Simulation summary

We ran GGA-PBE on trigonal CoAg2 (P-3m1) (constrained to the CoCu2 lattice) and found that its magnetic moment is 0.40 μB/atom.

Experimentally, MnPt3 (Pm-3m) has a saturation moment per atom of 1.01 μB. We ran GGA-PBE on Cu3Au-type MnPt3 and found that its magnetic moment is 1.05 μB/atom.

We ran WC on Mn3Fe3GaGe (P4mm) and found that its magnetic moment is 1.51 μB/atom.

We ran PBE+U on tetragonal Gd2GeMoO8 (I-4) and found that its magnetic moment is 1.17 μB/atom.